Simulation summary

HSE06 gives HgCd<sub>2</sub>S<sub>2</sub>Se in P3m1 a theoretical smallest direct gap of 1.148 eV.
PBE+D3 gives wurtzite mercury telluride a volume of 36 Å³/atom. Measurements on HgTe (F-43m) find a volume of 33.85 Å³/atom (diffraction).
LDA gives RbPbBr<sub>3</sub> (rubidium lead bromide) in Pm-3m (lattice fixed to that of RbCdBr<sub>3</sub>) a hole mass (harmonic mean over directions) of 0.030 m_e.
PBE predicts that TiMoCo2 in Fm-3m has a density of 8.052 g/cm³, a mean distance to the nearest neighbour of 2.598 Å, a lattice constant a of 5.999 Å and a mean distance from the Co site to its 8 nearest neighbours of 2.598 Å.
PET-OMAD-S (machine-learned potential) gives gamma-titanium monohydride in P4<sub>2</sub>/mmc (-1.5% (001) biaxial strain) a lowest optical phonon at the zone centre (negative if imaginary) of 194.3 cm⁻¹.
r2SCAN gives Ba2BiSbO6 in C2/m a theoretical smallest direct gap of 3.257 eV.
LDA predicts that a sheet of SnMoSe4 (+1.6% uniaxial strain in its plane, at right angles to a shortest lattice vector) has a density of states within about 0.2 eV of the Fermi level of 0.321 states/eV per atom and a uniaxial stress, positive in tension of 0.966 N/m.
PET-OMat-S (machine-learned potential) predicts that wurtzite aluminum antimonide (uniaxial [0001] strain of -0.75%) has a lowest optical phonon at the zone centre (negative if imaginary) of 49.17 cm⁻¹.
PBE predicts that Ga4SeS3 in Pm has a hole mass (harmonic mean over directions) of 0.586 m_e.
PBEsol0 predicts that Pb2SnO4 in P42/mbc (+1.2% biaxial strain in the (100) plane) has a theoretical band gap of 3.8 eV.
PBEsol predicts that La<sub>2</sub>LuScO<sub>6</sub> in P-6m2 has a static dielectric constant of 20.
GW (G₀W₀@PBE) gives Ba<sub>2</sub>AlTaO<sub>6</sub> (barium aluminum tantalate) in P4/mmm (+2% (001) biaxial strain) a theoretical smallest direct gap of 2.688 eV.